Computed values

Al$_{2}$PAs in Pmn2$_{1}$, biaxially strained by +1.6% in the (001) plane; GGA-PBEsol; lowest zone-center optical phonon frequency (negative if imaginary): 73.52 cm-1; average high-frequency dielectric constant: 9.063; mean long-wavelength refractive index: 3.010
NiAs-type NiSb, under uniaxial strain of +2% in the [0001] direction, other dimensions fixed; r²SCAN; lowest zone-center optical phonon frequency (negative if imaginary): 128.8 cm-1
beta-Si$_{3}$N$_{4}$, biaxially strained by -2.4% in the (0001) plane; r²SCAN; lowest zone-center optical phonon frequency (negative if imaginary): 166.3 cm-1; average high-frequency dielectric constant: 3.978; vs experiment: unstrained Si3N4 (P63/m): electronic permittivity 4
HfSSe in P3m1, +0.75% uniaxial strain along [1-100]; PET-OMAD-S+D3(BJ) (machine-learned potential); lowest zone-center optical phonon frequency (negative if imaginary): 113.8 cm-1
Ge$_{3}$C in P3m1; GFN1-xTB (tight binding); lowest zone-center optical phonon frequency (negative if imaginary): 42.86 cm-1
Al$_{2}$SeS in P$\bar{6}$m2, in the Ga$_{2}$SeS lattice; LDA; lowest zone-center optical phonon frequency (negative if imaginary): 29.03 cm-1
MgZnO$_{2}$ in P4/mmm, biaxially strained by -3% in the (001) plane; vdW-DF-cx; lowest zone-center optical phonon frequency (negative if imaginary): 183.8 cm-1
Cr$_{4}$CN$_{3}$ in Pmmm; MACE-MPA-0 (machine-learned potential); lowest zone-center optical phonon frequency (negative if imaginary): -129.2 cm-1
BaSr$_{2}$Zn$_{3}$O$_{6}$ in C2; revPBE; lowest zone-center optical phonon frequency (negative if imaginary): 64.19 cm-1
Al$_{8}$P$_{3}$NAs$_{4}$ in R3m; MACE-MPA-0 (machine-learned potential); lowest zone-center optical phonon frequency (negative if imaginary): 71.59 cm-1
Ga$_{2}$NP in Pmn2$_{1}$; GGA-PBEsol; lowest zone-center optical phonon frequency (negative if imaginary): 61.04 cm-1
MgCu$_{5}$O$_{6}$ in P3m1; MACE-MPA-0 (machine-learned potential); lowest zone-center optical phonon frequency (negative if imaginary): 35.22 cm-1
Ba$_{2}$ZrS$_{4}$ in I4/mmm; PET-OMAD-S (machine-learned potential); lowest zone-center optical phonon frequency (negative if imaginary): 48.44 cm-1
B6P in R-3m, at 1.5 GPa; r²SCAN; lowest zone-center optical phonon frequency (negative if imaginary): 343.7 cm-1
hcp Ag, biaxially strained by -1.2% in the (0001) plane; GFN1-xTB (tight binding); lowest zone-center optical phonon frequency (negative if imaginary): 60.49 cm-1
Sc4InN5 in R-3m; PET-MAD-S 1.6 (machine-learned potential); lowest zone-center optical phonon frequency (negative if imaginary): 106.2 cm-1